DFT results

[r2SCAN meta-GGA] Ca₂Ir₄GaSi₃ (P-4m2): B0 = 163 GPa
[MACE-MPA-0 (machine-learned potential)] SrB₂PbSe₆ (R-3): B0 = 28 GPa
[PET-OMat-S (machine-learned potential)] Fe₂NiSn₃ (Cmmm): B0 = 98 GPa
[DFT-LDA] FeCo₂Ni (I-4m2): B0 = 246 GPa
[MACE-MPA-0 (machine-learned potential)] HfPdCdAl (F-43m): B0 = 122 GPa
[EAM (force field)] Mo₃Cu (Pm-3n): B0 = 198 GPa
[rev-vdW-DF2] AlSeF (P-1), on the lattice of AlTeF: B0 = 7 GPa
[DFT (PBEsol)] Ta₆FeBi₂ (P-62m), on the lattice of Ta6FeSb2: B0 = 213 GPa
[DFT (PBEsol)] CaCd (Pnma), on the lattice of CaZn: B0 = 44 GPa
[MACE-MPA-0 (machine-learned potential)] RbMg4PAs2 (P4/mmm): B0 = 24 GPa
[DFT (PBEsol)] Fe₃AlSn₂ (P6/mmm): B0 = 132 GPa
[DFT (PBEsol)] indium mononitride (InN) (P4₂/mnm): B0 = 125 GPa [experiment: InN (P63mc): bulk modulus 125.5 GPa (powder, x-ray diffraction in a diamond-anvil cell)]
[MACE-MPA-0 (machine-learned potential)] Hf2GaN (R3m): B0 = 141 GPa
[DFT (PBEsol)] YHfSb (P4/nmm): B0 = 94 GPa
[HSE06 hybrid DFT] CsNa₂Cl₃ (P-3m1): B0 = 19 GPa
[EAM (force field)] Ta₂Ni₂Au (P4/mbm): B0 = 217 GPa